Calculated properties

| Formula | Symmetry | Theory | Remark | Highest-frequency Γ mode without LO–TO splitting [cm⁻¹] | expt. |
|---|---|---|---|---|---|
| pyrochlore In2Si2O7 | - | hybrid DFT (HSE06) | without LO-TO splitting | 854 | In2Si2O7 (C2/m): highest zone-centre phonon 1175 cm⁻¹ (infrared spectroscopy) |
| TlScTe2 | R3m, no. 160 | DFT (PBEsol) | without LO-TO splitting | 238 | - |